First-principles data

r²SCAN+rVV10 gives N11Si6Y3 in P4bm a shear modulus of elasticity of 103 GPa and a modulus of elasticity in tension of 252 GPa.
r²SCAN predicts that Sc17VB36 in R-3m has a shear modulus of elasticity of 208 GPa and a modulus of elasticity in tension of 462 GPa.
r²SCAN+rVV10 gives ordered In0.5Ga0.5O in R-3m a shear modulus of elasticity of 84 GPa and a modulus of elasticity in tension of 215 GPa.
r²SCAN+U predicts that MgMo2O7 in P21/c has a shear modulus of elasticity of 18 GPa and a modulus of elasticity in tension of 45 GPa.
r²SCAN+rVV10 gives As16Hg7Ru in P1 a shear modulus of elasticity of 12 GPa and a modulus of elasticity in tension of 33 GPa.
r²SCAN+rVV10 predicts that Rb4CdP2 in R-3m has a shear modulus of elasticity of 7 GPa and a modulus of elasticity in tension of 19 GPa.
r²SCAN+rVV10 predicts that Ba2SrI6 in P-62m has a shear modulus of elasticity of 13 GPa and a modulus of elasticity in tension of 33 GPa.
r²SCAN predicts that N3YZr2 in Immm has a shear modulus of elasticity of 158 GPa and a modulus of elasticity in tension of 386 GPa.
r²SCAN gives ScOsGe in P-62m a shear modulus of elasticity of 100 GPa and a modulus of elasticity in tension of 253 GPa.
r²SCAN gives C3NbTi2 in Pnma a shear modulus of elasticity of 210 GPa and a modulus of elasticity in tension of 505 GPa.
r²SCAN predicts that NbNi4Rh in Cm has a shear modulus of elasticity of 87 GPa and a modulus of elasticity in tension of 231 GPa.
r²SCAN+rVV10 predicts that AlHf3O in Cmcm has a shear modulus of elasticity of 90 GPa and a modulus of elasticity in tension of 228 GPa.
r²SCAN predicts that GePdSr2 in Amm2 has a shear modulus of elasticity of 15 GPa and a modulus of elasticity in tension of 40 GPa.
Experiment gives InSb (F-43m) a shear modulus of 22.1 GPa (isotropic average of measured elastic constants). Experiment gives InSb (zincblende, F-43m) a Young's modulus of 61.9 GPa (isotropic polycrystal average). r²SCAN+rVV10 gives InSb in P4/nmm a shear modulus of elasticity of 17 GPa and a modulus of elasticity in tension of 43 GPa.
r²SCAN predicts that Sc7ZrN8 in Fm-3m has a shear modulus of elasticity of 173 GPa and a modulus of elasticity in tension of 411 GPa.
r²SCAN gives YPaRh2 in P21/m a shear modulus of elasticity of 24 GPa and a modulus of elasticity in tension of 68 GPa.
r²SCAN predicts that Cl4Cs6O in R-3c has a shear modulus of elasticity of 7 GPa and a modulus of elasticity in tension of 19 GPa.
r²SCAN predicts that CeRhRu in Imma has a shear modulus of elasticity of 41 GPa and a modulus of elasticity in tension of 114 GPa.
r²SCAN+rVV10 gives monoclinic NbTe2 in C2/m a shear modulus of elasticity of 26 GPa and a modulus of elasticity in tension of 65 GPa.
r²SCAN gives NaNdTiO4 in P4/nmm a shear modulus of elasticity of 57 GPa and a modulus of elasticity in tension of 150 GPa.
r²SCAN predicts that Gd3OTl in Pm-3m has a shear modulus of elasticity of 46 GPa and a modulus of elasticity in tension of 116 GPa.
r²SCAN+rVV10 predicts that BiMg2O2(PO4) in Cmcm has a shear modulus of elasticity of 50 GPa and a modulus of elasticity in tension of 128 GPa.
r²SCAN predicts that AlGe3Pt4 in Pm has a shear modulus of elasticity of 68 GPa and a modulus of elasticity in tension of 179 GPa.
r²SCAN predicts that In2PbS4 in C2/m has a shear modulus of elasticity of 24 GPa and a modulus of elasticity in tension of 62 GPa.
r²SCAN gives Ca2K3O6Ta in C2/m a shear modulus of elasticity of 53 GPa and a modulus of elasticity in tension of 131 GPa.
r²SCAN predicts that Rh7Sb in Fm-3m has a shear modulus of elasticity of 125 GPa and a modulus of elasticity in tension of 323 GPa.
r²SCAN+rVV10 predicts that O4PSb in P21/m has a shear modulus of elasticity of 25 GPa and a modulus of elasticity in tension of 63 GPa.
r²SCAN gives LiPd6Pt in Fm-3m a shear modulus of elasticity of 59 GPa and a modulus of elasticity in tension of 158 GPa.
r²SCAN gives CoInSc2 in Fm-3m a shear modulus of elasticity of 47 GPa and a modulus of elasticity in tension of 120 GPa.
r²SCAN+rVV10 gives O9Te2V2 in Fdd2 a shear modulus of elasticity of 31 GPa and a modulus of elasticity in tension of 77 GPa.
r²SCAN predicts that pyrite-type OsTe2 has a shear modulus of elasticity of 98 GPa and a modulus of elasticity in tension of 239 GPa.
r²SCAN+rVV10 gives Al16Rh7Sc6 in Fm-3m a shear modulus of elasticity of 73 GPa and a modulus of elasticity in tension of 188 GPa.